Simulation summary

Experimentally, NbB2 (P6/mmm) has an electron–phonon coupling constant of 0.36 (polycrystal, by McMillan's formula, McMillan formula from calorimetric Tc and Debye temperature). Calculations on AlB2-type NbB2 (P6/mmm) with r²SCAN yield an ω$_p$ of 8.7 eV, a ⟨v_F²⟩^(1/2) of 0.89 ×10⁶ m/s, a total DOS at the Fermi level (both spins) of 0.33 per eV per atom, an electron–phonon mass-enhancement parameter λ of 0.81, an electron-phonon coupling parameter for transport of 0.79 and a phonon energy at 50% of the integrated transport EPC strength λ$_{tr}$ of 25 meV.
Calculations on NdZn$_5$ (P6/mmm) with r²SCAN yield a plasma energy ħω_p along a of 4.3 eV and an ω$_p$ (E ∥ c) of 5.2 eV.
With PBEsol+SOC, we obtain for HfMoAs (P-62m) an ω$_p$ of 2.2 eV, a ⟨v_F²⟩^(1/2) of 0.28 ×10⁶ m/s, a total DOS at the Fermi level (both spins) of 0.39 per eV per atom, an electron–phonon mass-enhancement parameter λ of 0.29, an electron-phonon coupling parameter for transport of 0.30 and a phonon energy at 50% of the integrated transport EPC strength λ$_{tr}$ of 18 meV.
With r²SCAN, we obtain for Ni3Sn4 (C2/m) an ω$_p$ of 4.9 eV, a ⟨v_F²⟩^(1/2) of 0.66 ×10⁶ m/s, an electron–phonon coupling-weighted log-average phonon energy ħω_log of 14 meV, a ħω̄_2 of 16 meV, a λ⟨ω²⟩ of 71 meV² and a phonon energy at which the cumulative electron-phonon coupling λ(ω) reaches half its total of 15 meV.
With r²SCAN, we obtain for Pr$_2$MoC$_2$ (P4$_2$/mnm) a plasma energy ħω_p along a of 2.5 eV and an ω$_p$ (E ∥ c) of 1.1 eV.
With r²SCAN, we obtain for La$_3$Pd$_3$Ge (Imm2) a plasma energy ħω_p along a of 3.0 eV, a ħω_p,b of 3.1 eV and an ω$_p$ (E ∥ c) of 2.2 eV.
With r²SCAN, we obtain for ErNiAl$_4$ (Cmcm) an ω$_p$ of 4.5 eV, a ⟨v_F²⟩^(1/2) of 0.60 ×10⁶ m/s, an electron–phonon coupling-weighted log-average phonon energy ħω_log of 20 meV, a ħω̄_2 of 25 meV, a λ⟨ω²⟩ of 220 meV² and a phonon energy at which the cumulative electron-phonon coupling λ(ω) reaches half its total of 22 meV.
With r²SCAN, we obtain for SmCuIn (P-62m) a plasma energy ħω_p along a of 2.5 eV and an ω$_p$ (E ∥ c) of 4.8 eV.
Calculations on Hf$_2$S (P6$_3$/mmc) with PBEsol+SOC yield an ω$_p$ of 3.1 eV, a ⟨v_F²⟩^(1/2) of 0.38 ×10⁶ m/s, a total DOS at the Fermi level (both spins) of 0.48 per eV per atom, an electron–phonon mass-enhancement parameter λ of 0.32, an electron-phonon coupling parameter for transport of 0.38 and a phonon energy at 50% of the integrated transport EPC strength λ$_{tr}$ of 14 meV.
Calculations on ZrCuGe2 (P4/nmm) with r²SCAN yield an ω$_p$ of 4.6 eV, a ⟨v_F²⟩^(1/2) of 0.58 ×10⁶ m/s, a total DOS at the Fermi level (both spins) of 0.40 per eV per atom, an electron–phonon mass-enhancement parameter λ of 0.44, an electron-phonon coupling parameter for transport of 0.45 and a phonon energy at 50% of the integrated transport EPC strength λ$_{tr}$ of 20 meV.
With r²SCAN, we obtain for V$_3$B$_2$ (P4/mbm) an ω$_p$ of 4.1 eV, a ⟨v_F²⟩^(1/2) of 0.45 ×10⁶ m/s, an electron–phonon coupling-weighted log-average phonon energy ħω_log of 42 meV, a ħω̄_2 of 47 meV, a λ⟨ω²⟩ of 390 meV² and a phonon energy at which the cumulative electron-phonon coupling λ(ω) reaches half its total of 40 meV.
With PBEsol+SOC, we obtain for LaSbTe (P4/nmm) a plasma energy ħω_p along a of 5.0 eV and an ω$_p$ (E ∥ c) of 1.9 eV.
With r²SCAN, we obtain for Zr3SiC (Cmcm) an ω$_p$ of 3.8 eV, a ⟨v_F²⟩^(1/2) of 0.43 ×10⁶ m/s, a total DOS at the Fermi level (both spins) of 0.51 per eV per atom, an electron–phonon mass-enhancement parameter λ of 0.39, an electron-phonon coupling parameter for transport of 0.43 and a phonon energy at 50% of the integrated transport EPC strength λ$_{tr}$ of 22 meV.
Calculations on Mn3CrSe8 (R-3m) with GGA-PBEsol yield a Drude plasma energy ħω_p in the majority-spin channel of 1.4 eV, a density of states at the Fermi energy in the majority spin channel of 0.22 per eV per atom, an EPC constant λ (majority spin) of 0.44, a spin-resolved λ$_{tr}$ for the majority channel of 0.53, an ω$_p$ for minority-spin electrons of 1.4 eV and a minority-spin DOS at E$_F$ of 0.23 per eV per atom.
With PBEsol+SOC, we obtain for ZrPd$_2$Pt$_5$ (I4/mmm) an ω$_p$ of 3.1 eV, a ⟨v_F²⟩^(1/2) of 0.23 ×10⁶ m/s, an electron–phonon coupling-weighted log-average phonon energy ħω_log of 13 meV, a ħω̄_2 of 15 meV, a λ⟨ω²⟩ of 67 meV² and a phonon energy at which the cumulative electron-phonon coupling λ(ω) reaches half its total of 14 meV.
With r²SCAN, we obtain for CaMg2 (P63/mmc) an ω$_p$ of 4.2 eV, a ⟨v_F²⟩^(1/2) of 0.60 ×10⁶ m/s, a total DOS at the Fermi level (both spins) of 0.54 per eV per atom, an electron–phonon mass-enhancement parameter λ of 0.21, an electron-phonon coupling parameter for transport of 0.19 and a phonon energy at 50% of the integrated transport EPC strength λ$_{tr}$ of 20 meV.
Calculations on Mg$_4$AuIn$_2$ (I4/mmm) with PBEsol+SOC yield a plasma energy ħω_p along a of 7.2 eV and an ω$_p$ (E ∥ c) of 5.3 eV.
Calculations on LaCu2Ge2 (I4/mmm) with r²SCAN yield an ω$_p$ of 5.1 eV, a ⟨v_F²⟩^(1/2) of 0.79 ×10⁶ m/s, a total DOS at the Fermi level (both spins) of 0.28 per eV per atom, an electron–phonon mass-enhancement parameter λ of 0.34, an electron-phonon coupling parameter for transport of 0.34 and a phonon energy at 50% of the integrated transport EPC strength λ$_{tr}$ of 13 meV.
Calculations on orthorhombic Pd$_2$Sn with r²SCAN yield an ω$_p$ of 5.0 eV, a ⟨v_F²⟩^(1/2) of 0.66 ×10⁶ m/s, a total DOS at the Fermi level (both spins) of 0.36 per eV per atom, an electron–phonon mass-enhancement parameter λ of 0.37, an electron-phonon coupling parameter for transport of 0.40 and a phonon energy at 50% of the integrated transport EPC strength λ$_{tr}$ of 8.9 meV.
With PBEsol+SOC, we obtain for LaOs$_2$Si$_2$ (I4/mmm) an ω$_p$ of 4.1 eV, a ⟨v_F²⟩^(1/2) of 0.48 ×10⁶ m/s, a total DOS at the Fermi level (both spins) of 0.48 per eV per atom, an electron–phonon mass-enhancement parameter λ of 0.29, an electron-phonon coupling parameter for transport of 0.31 and a phonon energy at 50% of the integrated transport EPC strength λ$_{tr}$ of 14 meV.
With r²SCAN, we obtain for CaNi3Ga2 (P6/mmm) a plasma energy ħω_p along a of 2.6 eV and an ω$_p$ (E ∥ c) of 7.6 eV.
Calculations on Ca$_2$Ni$_6$P$_5$ (I4/mmm) with r²SCAN yield a plasma energy ħω_p along a of 4.5 eV and an ω$_p$ (E ∥ c) of 3.3 eV.
Calculations on SrNiIn4 (Cmcm) with r²SCAN yield an ω$_p$ of 4.9 eV, a ⟨v_F²⟩^(1/2) of 0.77 ×10⁶ m/s, an electron–phonon coupling-weighted log-average phonon energy ħω_log of 9.9 meV, a ħω̄_2 of 12 meV, a λ⟨ω²⟩ of 49 meV² and a phonon energy at which the cumulative electron-phonon coupling λ(ω) reaches half its total of 10 meV.
With r²SCAN, we obtain for Cu$_3$Si (Imm2) an ω$_p$ of 7.3 eV, a ⟨v_F²⟩^(1/2) of 1.00 ×10⁶ m/s, a total DOS at the Fermi level (both spins) of 0.24 per eV per atom, an electron–phonon mass-enhancement parameter λ of 0.29, an electron-phonon coupling parameter for transport of 0.31 and a phonon energy at 50% of the integrated transport EPC strength λ$_{tr}$ of 19 meV.